Calculated properties

We ran SevenNet-l3i5 (machine-learned potential) on SrNdZnTaO6 in F-43m, cubic (remark: not the ground state) and found that its volume is 13.1 Å3/atom.

We ran TPSS on NaLaHf2O6 in P4/mmm, tetragonal (remark: doubtful) and found that its me* is 0.61 mₑ.

In the lab, unstrained InGaO3 (P63/mmc) shows a volume of 11.42 Å³/atom (diffraction). When monoclinic InGaO3 in C2/m (-0.5% uniaxial strain along [010]) is calculated with PET-OMAD-S (machine-learned potential), the volume is 12.4 Å3/atom.

We ran DFT-PBEsol on MnVSi2 in P21, monoclinic (-2.4% [010] uniaxial strain) and found that its lattice constant a is 4.605 Å, its lattice parameter b is 4.478 Å, its unit cell dimension c is 4.610 Å, its mass density is 5.663 g/cc, its average nearest-neighbor distance is 2.305 Å and its smallest first-neighbour distance of silicon is 2.235 Å.

We ran MACE-MPA-0 (machine-learned potential) on HfTi2NbO8 in Imm2, orthorhombic and found that its volume is 11.7 Å3/atom.

When In3AlSb3As in Pmmm, orthorhombic is calculated with r2SCAN+D3(BJ), the density of states N(E) averaged over approximately EF ± 0.2 eV is 0.480 states/eV per atom.

Measurements on SiO2 (amorphous, fused quartz glass) find a density of 2.2 g/cm³ (293 K). We ran DFT (LDA) on fluorite-type SiO2 and found that its mass density is 4.323 g/cc, its average nearest-neighbor distance is 1.957 Å, its lattice constant a is 4.519 Å and its d_min(Si–any atom) is 1.957 Å.

We ran DFT-PBEsol on CsKSnN2 in P-4m2, tetragonal and found that its density of states N(E) averaged over approximately EF ± 0.2 eV is 0.799 states/eV per atom.

We ran DFT-PBEsol on SnGe2O6 in C2, monoclinic (+1% biaxial strain parallel to (010)) and found that its calculated bandgap energy is 2.54 eV.

When Zn2SiGeN4 in Pc, monoclinic is calculated with HSE06@PBE, the calculated lowest direct bandgap is 4.251 eV.

We ran DFT (LDA) on 3R-NbSe2 in R3m and found that its resistivity–mean free path product in the basal plane is 11.56 10⁻¹⁶ Ω m² and its ρ0 × λ (∥ c) is 57.42 10⁻¹⁶ Ω m².

When AgGa in Pm-3m is calculated with DFT-PBEsol (remark: without LO-TO splitting), the highest phonon wavenumber at q = 0 (without LO–TO splitting) is 123 cm-1.

We ran DFT-PBE on LaAsTe3 in P21/m, monoclinic (-1.5% [100] uniaxial strain) and found that its maximum first-shell As–neighbour separation r_max is 2.648 Å and its average strain perpendicular to the loading direction is 0.320 %.

We ran DFT-PBE on Sn2HfGeN4 in Cm, monoclinic (+2.25% [100] uniaxial strain) and found that its calculated bandgap energy is 1.33 eV.

When Pb2ZrTiO6 in I4mm, tetragonal (-2% biaxial strain parallel to (001)) is calculated with SCAN, the direction-averaged hole mass mh (harmonic mean) is 0.499 mₑ.

When SnMgSiGeN4 in Cm, monoclinic (-1% biaxial strain parallel to (001)) is calculated with mBJ (remark: doubtful), the direction-averaged hole mass mh (harmonic mean) is 0.721 mₑ.

Experimentally, TiS2 (P-3m1) has a density of 3.22 g/cm³ (293 K). When TiS2 in P63/mmc is calculated with PBE+D3(BJ), the mass density is 3.385 g/cc, the average nearest-neighbor distance is 2.428 Å, the lattice constant a is 3.308 Å, the unit cell dimension c is 11.60 Å and the d_min(Ti–any atom) is 2.428 Å.

We ran DFT-PBEsol on AsNbO4 in Cmmm and found that its vt (polycrystal) is 3.842 km s⁻¹ and its Debye temperature ΘD from the average sound velocity is 559.6 K.

We ran MACE-MPA-0 (machine-learned potential) on NaSc2AuO4 in C2/m, monoclinic (-0.8% [100] uniaxial strain) and found that its volume is 14.3 Å3/atom.

We ran PET-OMAD-S (machine-learned potential) on Cs3AuSe in P63/mmc, hexagonal and found that its volume is 52.7 Å3/atom.

When SbScSe2Te in R3m is calculated with PBE+D3(BJ) (remark: without LO-TO splitting), the highest phonon wavenumber at q = 0 (without LO–TO splitting) is 255 cm-1.

We ran DFT-r2SCAN on Ti6BSi2 in P-62m, hexagonal (+2% biaxial strain parallel to (0001)) and found that its density of states N(E) averaged over approximately EF ± 0.2 eV is 0.565 states/eV per atom.

When LuNiAs in Cmcm, orthorhombic is calculated with DFT-PBE, the volume is 17.4 Å3/atom.

We ran DFT-r2SCAN on Cd2LiGe in F-43m, cubic (remark: doubtful) and found that its average nearest-neighbor distance is 2.937 Å, its lattice constant a is 6.782 Å and its ⟨d⟩ from the Cd site to its 8 NNs is 2.937 Å.

When unstrained PbPdO2 (Imma) is measured, the volume is 15.05 Å³/atom (diffraction). We ran DFT-PBE on PbPdO2 in Imma, orthorhombic (-0.75% [001] uniaxial strain) and found that its volume is 15.8 Å3/atom.

We ran WC on KLaTi2O6 in Amm2, orthorhombic and found that its volume is 11.8 Å3/atom.

We ran PBE+D3 on Na2CaOF2 in P4/mmm (+1% uniaxial strain along [001]) and found that its calculated bandgap energy is 2.20 eV.

When MnPd3 (tetragonal, I4/mmm) is measured, the ordered moment is 4.1 μB (for Mn, 77 K). We ran DFT-PBE on L12 MnPd3 and found that its c44 is 84.89 GPa and its maximum spin magnetic moment on a single atom is 3.936 Bohr magnetons.

We ran SevenNet-l3i5 (machine-learned potential) on CuNi3In2 in P-6m2, hexagonal (+0.5% biaxial strain parallel to (0001)) and found that its volume is 16.1 Å3/atom.

When a sheet of MoSnS2Se2 is calculated with DFT-PBEsol, the workfunction is 5.39 eV.

We ran DFT-PBEsol on Li2CaGeO4 in I-42m, tetragonal ((001)-plane biaxial strain: -1.5%, cell clamped out of plane) and found that its low-frequency dielectric constant is 9.1.

In experiments on FePO4 (Pnma), the ordered moment is 4.15 μB (for Fe, at 2 K, by neutron diffraction, on a powder). When FePO4-II (+2% biaxial strain parallel to (001)) is calculated with revTPSS, the maximum spin magnetic moment on a single atom is 4.070 Bohr magnetons.